r2SCAN0 run on chalcopyrite CuInS2 (I-42d) (remark: without LO-TO splitting) finished: highest-frequency Γ mode without LO–TO splitting = 341 cm^-1 [experimental value: highest zone-centre phonon = 328 cm⁻¹ (infrared spectroscopy)]
LAK run on zinc-blende InAs (F-43m) (remark: without LO-TO splitting) finished: highest-frequency Γ mode without LO–TO splitting = 206 cm^-1 [experimental value: highest zone-centre phonon = 217.4 cm⁻¹ (zincblende, 300 K, polarized micro-Raman)]